DFT results

Task: estimate the LAK result for cubic diamond (C).
Answer: bulk modulus 438 GPa
In experiments on it, the bulk modulus is 442 GPa (diamond, ultrasonic measurement).

Q: What does HSE06+D3 give for orthorhombic BiCu3S3 [P2_12_12_1] (remark: the highest of several in any direction)?
A: The ω_LO(Γ) is 364 cm⁻¹.